LuTaO4 in I-4m2 / DFT-LDA / mean atomic volume: 14 Å³ per atom; vs measured: LuTaO4 (P2/c): volume 11.92 Å³/atom (diffraction)